{"formula": "monoclinic CuNi6Zr2", "sg": "C2/m, no. 12", "case": "(021)-oriented surface, nonmagnetic calculation", "xc": "r²SCAN", "work function Φ [eV]": 4.3}
{"formula": "epsilon-Ti2N", "sg": "P42/mnm", "xc": "r²SCAN", "E_f [eV per atom]": -1.5, "observed": "formation enthalpy = -397.4 kJ/mol (handbook value quoted as experimental)"}
{"formula": "Co8Pt3", "sg": "C2/m", "xc": "r2SCAN+rVV10", "bulk modulus B [GPa]": 228}
{"formula": "tetragonal Pb6ThLa", "sg": "P4/mmm, no. 123", "xc": "G0W0@r2SCAN", "inelastic lifetime τ of 2 eV electrons in the G0W0 approximation [fs]": 7.5, "hot-electron inelastic mean free path at 2 eV calculated with G0W0 [nm]": 0.8, "hot-electron inelastic mean free path at 5 eV calculated with G0W0 [nm]": 0.7, "inelastic lifetime τ of 2 eV holes in the G0W0 approximation [fs]": 6.8, "hole λ_inel (2 eV, G₀W₀) [nm]": 4.4}
{"formula": "cubic PdRb2F6", "sg": "Fm-3m, no. 225", "xc": "r²SCAN", "shear elastic modulus [GPa]": 10, "Young's modulus E [GPa]": 25}
{"formula": "rhombohedral Ca4Se3S", "sg": "R3m, no. 160", "xc": "DD-r2SCANH with spin-orbit coupling", "calculated band gap Eg [eV]": 5.0}
{"formula": "InSbSe", "sg": "Pm", "xc": "perturbation theory (r2SCAN)", "AMSET input high-frequency relative permittivity": 7.8}
{"formula": "tetragonal In4Sb3P", "sg": "I-42m, no. 121", "xc": "HSE", "E_f [eV per atom]": -0.2}
{"formula": "SrPdTeO6", "sg": "P312", "xc": "r²SCAN", "r2SCAN-BTE phonon thermal conductivity at 300 K, maximised over all directions [W/mK]": 12.47}
{"formula": "orthorhombic Mg3CaO4", "sg": "Imm2, no. 44", "case": "(001)-oriented surface", "xc": "r²SCAN", "γ_surf [J/m2]": 1.0}
{"formula": "monoclinic NiGeSb", "sg": "P2_1/c, no. 14", "xc": "r2SCAN+rVV10", "bulk modulus B [GPa]": 111}
{"formula": "rhombohedral zirconium monoboride", "sg": "R-3m, no. 166", "xc": "r²SCAN", "phonon-limited resistivity at 300 K along the most conductive direction (r2SCAN, with any spin-orbit correction) [uOhm cm]": 12.89}
{"formula": "orthorhombic Ag2ICl2", "sg": "Immm, no. 71", "xc": "r²SCAN", "bulk modulus B [GPa]": 21}
{"formula": "kutnohorite CaMnC2O6", "case": "(10-14)-oriented surface", "xc": "r2SCAN+U", "ionisation energy [eV]": 5.7}
{"formula": "orthorhombic CrGeO4", "sg": "Cmmm, no. 65", "case": "temperature: 300", "xc": "Boltzmann equation in r2SCAN", "remark": "without scattering by electrons or spins; metallic, and in good metals electrons carry most of the heat; the lattice part leaves out scattering by electrons, so may be too high", "mean phonon thermal conductivity at 300 K calculated with the r2SCAN functional [W/mK]": 28.3, "300 K lattice thermal conductivity (LTC) in the lowest-κ direction from r2SCAN Boltzmann transport calculations [W/mK]": 18.44, "ratio of maximum to minimum directional lattice thermal conductivity at 300 K from the Boltzmann transport equation with the r2SCAN functional": 2.23}
{"formula": "monoclinic YNaP4O12", "sg": "C2/c, no. 15", "xc": "r2SCAN+rVV10", "mean atomic volume [Å³ per atom]": 12}